PBEsol gives sodium hexafluoroscandate (P21/c, #14) ((001) biaxial strain, ε = -1%) a lattice parameter a of 5.517 Å, a cell length b of 5.754 Å, a unit-cell edge length c of 9.796 Å, a D_calc of 2.921 g/cm³, an average distance from each atom to its closest neighbor of 2.086 Å and a shortest bond length from Sc to its first coordination sphere of 2.002 Å. In experiments on Na3ScF6 (P21/c), a = 5.602 Å (diffraction, on the paper's own axes). In experiments on unstrained Na3ScF6 (β, P21/c), the density is 2.87 g/cm³ (X-ray density, X-ray diffraction).

PBE gives TiSiC2 (R3m, #160) a lattice parameter a of 3.196 Å, a unit-cell edge length c of 16.12 Å, a D_calc of 3.492 g/cm³ and an average distance from each atom to its closest neighbor of 1.942 Å.

PBE gives HfVO4 (Pc, #7) a lattice parameter a of 4.915 Å, a cell length b of 4.933 Å, a unit-cell edge length c of 5.354 Å, a D_calc of 7.552 g/cm³, an average distance from each atom to its closest neighbor of 1.911 Å and a lattice angle β of the conventional cell of 96.26 deg.

PBE+U predicts that La3CrPbO8 (Cmcm, #63) has a lattice parameter a of 5.883 Å, a cell length b of 18.21 Å and a unit-cell edge length c of 7.962 Å.

PBEsol predicts that dichromium triselenide (R-3, #148) (ε_[0001] = +2.25%, uniaxial) has a lattice parameter a of 6.096 Å, a unit-cell edge length c of 17.31 Å, a D_calc of 6.095 g/cm³, an average distance from each atom to its closest neighbor of 2.488 Å, a shortest bond length from Se to its first coordination sphere of 2.486 Å and a maximum first-shell Se–neighbour separation r_max of 2.501 Å. Experiment gives unstrained Cr2Se3 (M (monoclinic, I2/m), C2/m) a density of 5.84 g/cm³ (X-ray density). Experiment gives unstrained Cr2Se3 (R-3) a = 6.25, c = 17.28 Å (diffraction).

PBEsol gives L10 PdZn a lattice parameter a of 2.852 Å, a unit-cell edge length c of 3.380 Å, a D_calc of 10.38 g/cm³ and an average distance from each atom to its closest neighbor of 2.631 Å. When it is measured, a = 2.899, c = 3.346 Å (diffraction).

PBEsol predicts that AlTaO4 (C2/m) (-2.4% biaxial strain in the (001) plane) has a lattice parameter a of 11.87 Å, a cell length b of 3.695 Å, a unit-cell edge length c of 6.545 Å, a D_calc of 6.595 g/cm³, an average distance from each atom to its closest neighbor of 1.840 Å and a shortest bond length from O to its first coordination sphere of 1.800 Å. As measured, AlTaO4 (C2/m) has a = 12.135, b = 3.776, c = 6.449 Å (database entry for the structure in Z. Anorg. Allg. Chem. 596, on the paper's own axes). As measured, unstrained AlTaO4 (alumotantite, Pbcn) has a density of 7.47 g/cm³.

PBE gives Mn6SnBi (P-6m2, #187) a lattice parameter a of 5.537 Å, a unit-cell edge length c of 4.333 Å, a D_calc of 9.488 g/cm³, an average distance from each atom to its closest neighbor of 2.527 Å, a shortest bond length from Sn to its first coordination sphere of 2.777 Å and a maximum first-shell Sn–neighbour separation r_max of 2.792 Å.

PBEsol gives Pb2ZrSnO6 (P4mm) a lattice parameter a of 4.121 Å, a unit-cell edge length c of 8.294 Å, a D_calc of 8.493 g/cm³, an average distance from each atom to its closest neighbor of 2.141 Å, a shortest bond length from Zr to its first coordination sphere of 2.004 Å and a maximum first-shell Zr–neighbour separation r_max of 2.193 Å.

r2SCAN gives Au2AgInSn4 (Pmn21, #31) (pressurized to 0.5 GPa) a lattice parameter a of 4.514 Å, a cell length b of 11.20 Å, a unit-cell edge length c of 7.693 Å, a D_calc of 9.325 g/cm³, an average distance from each atom to its closest neighbor of 2.819 Å and an average distance from the Ag site to its 8 nearest neighbors of 2.913 Å.

PBEsol predicts that In3AlP4 (R3m, #160) ((0001) biaxial strain, ε = -2%) has a lattice parameter a of 4.002 Å, a unit-cell edge length c of 40.53 Å, a D_calc of 4.390 g/cm³, an average distance from each atom to its closest neighbor of 2.451 Å, a shortest bond length from P to its first coordination sphere of 2.355 Å and a maximum first-shell P–neighbour separation r_max of 2.549 Å.

PBEsol predicts that GaAlN2 (P3m1, #156) (P3m1 atomic arrangement with 50% mixed pairs) has a lattice parameter a of 3.146 Å, a unit-cell edge length c of 10.20 Å, a D_calc of 4.739 g/cm³ and an average distance from each atom to its closest neighbor of 1.909 Å.